DFT results

AlCoIrTi in No. 99 by r2SCAN → density of states within about 0.2 eV of the Fermi level 0.546 states/eV per atom
alpha-PtO₂ in No. 186, ε_[11̄00] = -2%, uniaxial by PBE+D3(BJ) → lattice constant a 3.102 Å, lattice constant c 8.511 Å, density 10.50 g/cm³, mean distance to the nearest neighbour 2.033 Å, shortest distance from Pt to its first shell of neighbours 2.033 Å, longest distance from Pt to its first shell of neighbours 2.044 Å [measured: unstrained PtO2 (P-3m1): density 10.2 g/cm³; unstrained PtO2 (P63mc): a = 3.1, c = 8.32 Å (powder)]
demicheleite-(Cl) (BiSCl), ε_[010] = -4.5%, uniaxial by PBE+D3(BJ) → theoretical smallest direct gap 2.071 eV [measured: unstrained BiSCl (Pnma): band gap 1.89 eV (experimental value quoted from Springer Materials)]
MoWTe₄ in No. 164, +1.5% isotropic strain within the (0001) plane by rev-vdW-DF2 → volume 25.9 Å³ per atom
Mg2Zn2STe3 in Pm by PET-OMAD-S (machine-learned potential) → formation energy -0.64 eV per atom
ZrHfSr₂O₆ in No. 25 by PBEsol → mean electron effective mass 0.57 electron masses
InN in No. 216 by PBE → lattice constant a 5.055 Å, density 6.626 g/cm³, mean distance to the nearest neighbour 2.189 Å [measured: a = 4.98 Å (3C, 298 K), density 6.97 g/cm³ (cubic, X-ray)]
high quartz (SiO₂), +3% isotropic strain within the (0001) plane by PBEsol → volume 14.1 Å³ per atom [measured: unstrained SiO2 (P6222): volume 13.23 Å³/atom (diffraction)]
HfCrSb2 in P-3m1, +2% biaxial strain in the (0001) plane, other dimensions held by LDA → density of states within about 0.4 eV of the Fermi level 0.597 states/eV per atom, largest spin moment on one atom 2.946 μB, energy relative to the unstrained cell 11.56 meV/atom, mean in-plane stress, positive in tension 4.131 GPa
In2AlAsSb2 in Pm, +1% biaxial strain in the (010) plane by CHGNet 0.3.0 (machine-learned potential) → energy relative to the unstrained cell 0.568 meV/atom, mean in-plane stress, positive in tension 0.258 GPa
Ti₂YLaO₆ in No. 164 by PBEsol (remark: doubtful) → density of states within about 0.2 eV of the Fermi level 0.432 states/eV per atom
Ga₂TeSe in No. 156 by r²SCAN+D3(BJ) → elastic constant C13 9.72 GPa, elastic constant C33 23.70 GPa, elastic constant C44 9.55 GPa
NbScMg₂O₆ in No. 25 by PBEsol → density 3.477 g/cm³, mean distance to the nearest neighbour 1.914 Å, lattice constant a 3.704 Å, lattice constant b 7.609 Å, lattice constant c 4.787 Å, mean distance from the Mg site to its 6 nearest neighbours 2.296 Å
Cd₄S₃Se in No. 8, under 6 GPa by LDA → theoretical band gap 0.80 eV
cubic AlP by LDA → volume 20.2 Å³ per atom
GeO2 in C2 by PBEsol → density 2.946 g/cm³, lattice constant a 7.857 Å, lattice constant b 12.74 Å, lattice constant c 5.164 Å, β of the conventional cell 114.1 ° [measured: GeO2 (phase not stated): density 4.228 g/cm³ (298 K)]
InGaP2 in P3m1, +1% uniaxial strain along [0001] by HSE06@PBE → theoretical smallest direct gap 1.418 eV [measured: unstrained Ga0.5In0.5P (alloy, F-43m): band gap 1.98 eV]
Sn₂SeCTe₅ in No. 156 by rVV10 → formation energy 0.37 eV per atom
Co2PtPd2Ni3 in Pmm2 by PET-OMat-S (machine-learned potential) → lowest optical phonon at the zone centre (negative if imaginary) 102.0 cm⁻¹
Sn₂In₄Au₃ in No. 164, +2.25% strain along [0001], no Poisson relaxation by r²SCAN+SOC → density of states within about 0.2 eV of the Fermi level 0.332 states/eV per atom
ZnSnCd₂O₄ in No. 6, -1.2% isotropic strain within the (001) plane by r²SCAN+D3(BJ) → volume 14.6 Å³ per atom
MgO in Fm-3m, -1.5% biaxial strain in the (111) plane by LDA → lowest optical phonon at the zone centre (negative if imaginary) 430.7 cm⁻¹, mean electronic relative permittivity 3.165, long-wavelength refractive index (mean over directions) 1.779, birefringence (extraordinary less ordinary index) 0.009 [measured: unstrained MgO (Fm-3m): electronic permittivity 2.95 (table mostly at 300 K); unstrained MgO (fcc, Fm-3m): refractive index 1.736 (at 589 nm)]
Ta₅Ti₃C₄ in No. 156, ε_[0001] = -1%, uniaxial by PBEsol → theoretical band gap 0.00 eV
cinnabar-type HgO by MACE-MPA-0+D3(BJ) (machine-learned potential) → volume 16.8 Å³ per atom [measured: HgO (Imm2): volume 16.13 Å³/atom (diffraction)]